{"formula": "LuInB₂O₆", "sg": "R3̄, No. 148", "xc": "r2SCAN", "bulk modulus [GPa]": 166}
{"formula": "BaAg₂Si₂", "sg": "I4/mmm, No. 139", "xc": "optB86b-vdW", "density of states within about 0.2 eV of the Fermi level [states/eV per atom]": 0.371}
{"formula": "silicon(IV) oxide", "sg": "I4̄2d, No. 122", "xc": "rigid-ion Morse (force field)", "remark": "doubtful", "volume [Å³ per atom]": 17.0, "measured": "SiO2 (P3121): volume 12.56 Å³/atom (diffraction)"}
{"formula": "Pb₂MgSSe₂", "sg": "Imm2, No. 44", "xc": "r2SCAN", "formation energy [eV per atom]": -0.91}
{"formula": "TaRhCo", "sg": "P6₃/mmc, No. 194", "xc": "PBEsol", "remark": "without LO-TO splitting", "highest zone-center phonon frequency [cm⁻¹]": 265}
{"formula": "TaNb₃AsBi₃", "sg": "Pmm2, No. 25", "case": "+2.4% uniaxial strain along [010], other dimensions held", "xc": "PBEsol", "lowest optical phonon at the zone centre (negative if imaginary) [cm⁻¹]": 41.74}
{"formula": "ordered Ga₀.₅Al₀.₅P₀.₇₅Sb₀.₂₅", "sg": "Cm, No. 8", "xc": "PET-OMat-S (machine-learned potential)", "bulk modulus [GPa]": 67}
{"formula": "ordered CaSe₀.₈Te₀.₂", "sg": "Immm, No. 71", "xc": "PBEsol", "lowest optical phonon at the zone centre (negative if imaginary) [cm⁻¹]": 65.62, "mean electronic relative permittivity": 6.083, "long-wavelength refractive index (mean over directions)": 2.466}
{"formula": "AuSb", "sg": "P2₁/m, No. 11", "xc": "PBEsol", "volume [Å³ per atom]": 21.8}
{"formula": "ordered Ga₀.₅Al₀.₅N", "sg": "Pmn2₁, No. 31", "case": "-3% biaxial strain in the (001) plane", "xc": "HSE06", "calculated smallest direct gap [eV]": 4.408}
{"formula": "Ba4Zn3AgGe4", "sg": "I-42m", "xc": "optB88-vdW", "formation energy [eV per atom]": -0.56}
{"formula": "ordered Sn₀.₂₅Ge₀.₇₅Se₀.₂₅Te₀.₇₅", "sg": "Pm, No. 6", "xc": "rVV10", "remark": "without LO-TO splitting", "highest zone-center phonon frequency [cm⁻¹]": 194}